First-principles data

PET-MAD-S 1.6 (machine-learned potential) run on tetragonal Mg4Au3Sb (I4/mmm, no. 139) (remark: doubtful: it relaxed to a cell whose proportions differ from the given one's by over 8%; without LO-TO splitting) finished: top zone-centre optical mode = 242 cm^-1
PET-OMAD-S (machine-learned potential) run on rhombohedral WTi2Si2C5 (R3m, no. 160) (remark: without LO-TO splitting) finished: top zone-centre optical mode = 790 cm^-1
PET-MAD-S 1.6 (machine-learned potential) run on tetragonal Ag3ScGa2Se6 (I-4, no. 82) (remark: without LO-TO splitting) finished: top zone-centre optical mode = 295 cm^-1
SG4 run on tetragonal Sc2NiIn8 (P4/mmm, no. 123) (remark: without LO-TO splitting) finished: top zone-centre optical mode = 204 cm^-1
PBEsol run on tetragonal ZnAl2O4 (P-42m, no. 111) (remark: without LO-TO splitting) finished: top zone-centre optical mode = 730 cm^-1 [lab value: ZnAl2O4 (Fd-3m): highest zone-centre phonon 758 cm⁻¹ (single crystal, Raman)]
PET-OMat-S (machine-learned potential) run on orthorhombic Co2Pt2Cu (Imm2, no. 44) (remark: without LO-TO splitting) finished: top zone-centre optical mode = 238 cm^-1
SevenNet-l3i5 (machine-learned potential) run on monoclinic Ca4SbBr5 (C2/m, no. 12) (remark: without LO-TO splitting) finished: top zone-centre optical mode = 201 cm^-1
PET-OMat-S (machine-learned potential) run on monoclinic La3Ru2Pb3 (C2/m, no. 12) (remark: without LO-TO splitting) finished: top zone-centre optical mode = 191 cm^-1